Crystal & Symmetry & Case & Theory & Remark & Electrical resistivity at 300 K [micro-ohm cm] & measured \\
\hline
LuNi2B2C & I4/mmm & +1.5% uniaxial strain along [001], other dimensions held & GGA-PBEsol & - & 41 & unstrained LuNi2B2C (I4/mmm): resistivity = 47 μΩ cm (single crystal, 300 K) \\
Zr2TiNbN4 & P3m1 & - & r²SCAN & - & 49 & - \\
NiCu2Zn & P4/mmm & - & GGA-PBEsol & - & 4 & - \\
Sn$_{3}$PdSr$_{2}$ & Cm & - & GGA-PBEsol & - & 53 & - \\
AlNi$_{2}$Nb & P6$_{3}$/mmc & - & r²SCAN & doubtful & 70 & - \\
Al$_{4}$Ni$_{2}$ScCa & Amm2 & in the YScNi$_{2}$Al$_{4}$ lattice & GGA-PBEsol & - & 23 & - \\
Ga$_{2}$InZnSr & Imm2 & - & GGA-PBEsol & - & 15 & - \\
ZnIrLaCa & Amm2 & - & r²SCAN & - & 40 & - \\
VW & R-3m & 4 + 4 superlattice & r²SCAN & - & 10 & - \\
Zr$_{2}$CdN & R3m & - & GGA-PBEsol & - & 30 & - \\
GaIr$_{2}$Sr$_{2}$Si & P4mm & - & r²SCAN & - & 34 & - \\
Si$_{2}$CGe & P3m1 & ε$_{biax}$ = +2.4% in the (0001) plane, all other strains zero & r²SCAN & doubtful & 102 & - \\
WTaB & Cmcm & - & r²SCAN & - & 13 & - \\
Pd$_{2}$Si & P$\bar{6}$2m & - & GGA-PBEsol & - & 20 & resistivity = 30 μΩ cm \\
TiZrHfN$_{3}$ & P6$_{3}$mc & - & r²SCAN & - & 24 & - \\
NiAs-type ScTe & P63/mmc & - & GGA-PBEsol & - & 46 & - \\